[hybrid DFT (HSE06)] cubic perovskite SrSiO3, at 10 GPa: cell volume per atom = 9.4 Å³/atom [lab value: SrSiO3 (C2/c) at ambient pressure: volume = 14.92 Å³/atom (293 K, diffraction)]
[DFT (r2SCAN)] AgLa2Y (I-4m2) (remark: without LO-TO splitting): highest Γ-point phonon frequency = 114 cm-1
[DFT (r2SCAN)] NaAgCdGeO4 (I-4), same cell size and shape as NaAgCdPbO4: calculated minimum direct band gap = 1.080 eV
[GW (G₀W₀@HSE06)] Nb2S5 (P21/m): calculated energy gap = 1.37 eV
[DFT-PBEsol] TaCu2Al (Fm-3m): ħω_p (directional average) = 4.376 eV, direction-averaged ρλ = 13.23 10⁻¹⁶ Ω m², Hill-averaged Poisson ratio = 0.376, polycrystalline P-wave velocity = 4.848 km/s, transverse elastic wave velocity in the polycrystal = 2.159 km/s, elastic-constant Debye temperature T_D = 302.7 K
[MS1] CrS2 (P-3m1): net magnetic moment μ = 0.73 μ_B/atom
[DFT-PBEsol] LiAlC (F-43m): cell volume per atom = 9.7 Å³/atom
[DFT (LDA)] Ti6GaAs2 (P-62m): formation energy per atom = -0.77 eV per atom